Computed values

Task: estimate the DFT-r2SCAN result for Li₂CdSb (#225).
Answer: average volume per atom 19.4 Å^3/atom

Q: What does DFT-r2SCAN give for LiGaO2 (I41/amd)?
A: The average volume per atom is 8.7 Å^3/atom.
In the lab, LiGaO2 (Pna21) shows a volume of 10.75 Å³/atom (diffraction).

Q: What does r2SCAN+rVV10 give for RaAsS₃ (#36)?
A: The average volume per atom is 27.2 Å^3/atom.

Task: estimate the DFT-HSE06 result for T-YNbO₄.
Answer: average volume per atom 12.3 Å^3/atom
As measured, YNbO4 (C2/c) has a volume of 12.22 Å³/atom (diffraction).

Task: estimate the DFT-PBEsol result for rutile IrO₂.
Answer: average volume per atom 10.5 Å^3/atom
In experiments on it, the volume is 10.68 Å³/atom (diffraction).

Task: estimate the DFT-PBEsol result for rock-salt BaO (#225).
Answer: average volume per atom 20.7 Å^3/atom

Q: What does DFT-r2SCAN give for Li₂MoO₄ (#227)?
A: The average volume per atom is 10.6 Å^3/atom.
When Li2MoO4 (R-3) is measured, the volume is 13.49 Å³/atom (150 K, diffraction).

Task: estimate the r2SCAN+rVV10 result for Ba2HgO3 (P-6m2).
Answer: average volume per atom 22.1 Å^3/atom

Task: estimate the DFT-HSE06 result for alpha-Al₂O₃ (#167).
Answer: average volume per atom 8.5 Å^3/atom
When Al2O3 (R-3c) is measured, the volume is 8.50 Å³/atom (diffraction).

Q: What does DFT-r2SCAN give for ZrZnGa (#129)?
A: The average volume per atom is 17.3 Å^3/atom.

Q: What does r2SCAN+rVV10 give for In₂Ga₃Se₃ (#147)?
A: The average volume per atom is 25.8 Å^3/atom.

Q: What does DFT-HSE06 give for Mg3TeO6 (R-3)?
A: The average volume per atom is 11.0 Å^3/atom.

Q: What does DFT-r2SCAN give for Cs₂PoO₃ (#173)?
A: The average volume per atom is 27.1 Å^3/atom.

Q: What does r2SCAN+rVV10 give for HfTaTe (P4/nmm)?
A: The average volume per atom is 22.9 Å^3/atom.

Task: estimate the DFT-PBEsol result for O3-NaScO₂.
Answer: average volume per atom 11.6 Å^3/atom
Experimentally, NaScO2 (R-3m) has a volume of 11.77 Å³/atom (diffraction).

Task: estimate the DFT-r2SCAN result for LiAlS₂ (#92).
Answer: average volume per atom 20.5 Å^3/atom